Simulation summary

MgLaNi2Al2 (P-3m1) by MVS → mean density of states in a window of roughly ±0.2 eV centred on E<sub>F</sub> 0.631 states/eV per atom
Pt<sub>3</sub>Sn (Fm-3m, No. 225) by DFT-HSE06 → computed energy gap 0.00 eV
GeSi<sub>3</sub>C<sub>3</sub>Sn (P3m1, No. 156), uniaxial [0001] strain of -3%, laterally clamped by DFT-HSE06 → mean density of states in a window of roughly ±0.4 eV centred on E<sub>F</sub> 0.074 states/eV per atom
HfZr<sub>2</sub>S<sub>4</sub>Se<sub>2</sub> (P-3m1, No. 164) by r2SCAN+D3(BJ) → photon energy at which the absorption coefficient reaches 10 μm⁻¹ 1.740 eV, reflectivity at 589 nm 40.22 %, index of refraction at 589 nm 3.895, Im(ñ) at 589 nm 1.449, index of refraction at 193 nm 2.027, Im(ñ) at 193 nm 2.119
Sc<sub>2</sub>Ni<sub>2</sub>Zn (Immm, No. 71) by DFT-r2SCAN → mean atomic volume 15.7 A^3/atom
Cr<sub>2</sub>Ir (Cmcm, No. 63) by mBEEF → computed energy gap 0.00 eV
Pb4CdSe3Te2 (R-3m) by PBE0 → computed energy gap 1.52 eV
C4H6N2S2Sn (Pmmn) by SevenNet-0+D3(BJ) (machine-learned potential) → E<sub>form</sub> -0.09 eV atom⁻¹
VMo<sub>3</sub> (Fm-3m, No. 225) by SevenNet-0 (machine-learned potential) → Hill shear modulus 22.45 GPa, Hill-averaged Young's modulus 65.45 GPa, c<sub>11</sub> 329.8 GPa, c<sub>12</sub> 220.7 GPa, c<sub>44</sub> 11.16 GPa, ν (Hill average) 0.458
KMg4Bi3 (R-3m) by DFT-PBEsol → E<sub>form</sub> -0.33 eV atom⁻¹
lithium cyanamide (I4/mmm, No. 139), (001) biaxial strain, ε = +1% by DFT-PBEsol → mean atomic volume 11.8 A^3/atom [expt.: unstrained Li2CN2 (I4/mmm): volume 11.78 Å³/atom (diffraction)]
Pt5Au (P-62m), on the lattice of Pt5Cu by DFT-r2SCAN → c<sub>33</sub> 465.2 GPa, c<sub>44</sub> 40.81 GPa, ν (Hill average) 0.427, isotropic aggregate V<sub>P</sub> 4.261 km/s, S-wave velocity of the polycrystalline material 1.524 km/s, Θ<sub>D</sub> (elastic) 209.7 K
RbAgC<sub>2</sub> (P4<sub>2</sub>/mmc, No. 131) by DFT-r2SCAN → mean atomic volume 26.9 A^3/atom
XeN<sub>2</sub>O<sub>4</sub>F<sub>2</sub> (P-1, No. 2) by rVV10 → computed energy gap 2.14 eV
Cd2Hg3ZnTe6 (Cm), at 4 GPa by mBJ → computed minimum direct band gap 0.879 eV
ZrCd<sub>2</sub>Sb (I-4m2, No. 119), in the ZrZn<sub>2</sub>Sb lattice by HSEsol → computed energy gap 0.00 eV
C<sub>6</sub>H<sub>5</sub>ClN<sub>2</sub> (P-1, No. 2) by r2SCAN+D3(BJ)-ATM → mean atomic volume 11.4 A^3/atom [expt.: volume 12.61 Å³/atom (123 K, diffraction)]
Ir<sub>3</sub>CuAl<sub>4</sub> (I4/mmm, No. 139), ordered I4/mmm structure with 42% unlike-atom pairs by DFT-HSE06 (remark: doubtful: it includes the strain energy of another functional's geometry) → energy difference ΔE with respect to the P4/mmm ordered configuration 7.190 meV atom⁻¹
BaAl<sub>2</sub>Ga<sub>2</sub>O<sub>7</sub> (P6<sub>3</sub>/m, No. 176), P = 4.5 GPa by DFT-HSE06 → unit cell dimension a 4.969 Å, c 13.34 Å, D<sub>calc</sub> 5.156 g/cm3, nearest-neighbor distance averaged over all atoms 1.872 Å
Hf<sub>2</sub>SiGeO<sub>8</sub> (I-4m2, No. 119) by DFT-r2SCAN → photon energy at which the absorption coefficient reaches 10 μm⁻¹ 6.289 eV, reflectivity at 589 nm 10.60 %, index of refraction at 589 nm 1.965, Im(ñ) at 589 nm 0.000, index of refraction at 193 nm 2.853, Im(ñ) at 193 nm 0.326
wolframite-type magnesium tungstate (P2/c, No. 13), -1.5% strain applied along the [010] axis by TM → m<sub>e</sub>* 2.21 m₀
AuTaBr<sub>6</sub> (R-3, No. 148) by GLLB-SC → m<sub>e</sub>* 0.69 m₀
MnPtPdZn (F-43m), at 4 GPa by DFT-PBEsol → net spin moment 1.04 Bohr magnetons per atom
YTiPd<sub>6</sub> (Pmm2, No. 25), in the YTiAu<sub>6</sub> lattice by DFT-r2SCAN → nearest-neighbor distance averaged over all atoms 2.830 Å, mean distance between the palladium site and the 12 closest atoms 2.963 Å
indium monotelluride (C2/m, No. 12) by rev-vdW-DF2 → hole effective mass (harmonic mean over directions) 0.190 m₀ [expt.: InTe (tetragonal, I4/mcm): hole mass 0.26 m_e]
NiRhTe (F-43m, No. 216) by DFT-PBEsol → lowest optical-branch frequency at the BZ center (negative for an imaginary mode) 150.6 cm-1
CaZnAs (C2/m, No. 12) by OFR2 → hole effective mass (harmonic mean over directions) 0.794 m₀
CoAg<sub>7</sub> (Fm-3m, No. 225) by DFT-r2SCAN (remark: not the ground state) → bulk modulus B 108 GPa
RuCo<sub>6</sub> (C2/m, No. 12), (100) biaxial strain, ε = +0.5% by DFT-PBEsol → mean density of states in a window of roughly ±0.2 eV centred on E<sub>F</sub> 1.458 states/eV per atom, spin polarization near the Fermi level -28.46 %, largest atomic spin magnetic moment 1.700 μ_B, E<sub>strain</sub> 0.573 meV atom⁻¹, mean in-plane normal stress in the tension-positive convention 1.618 GPa
CsAgCdS<sub>2</sub> (P2/c, No. 13) by r2SCANh → computed minimum direct band gap 3.209 eV [expt.: CsAgCdS2 (alloy, I4/mmm): band gap 2.42 eV (diffuse reflectance)]
Zr<sub>4</sub>LiC<sub>2</sub>Bi (P-6m2, No. 187) by DFT-r2SCAN → mean atomic volume 19.1 A^3/atom
MnFe (Cmmm, No. 65) by DFT-PBEsol (remark: doubtful) → longest Mn bond length in the first coordination shell 2.475 Å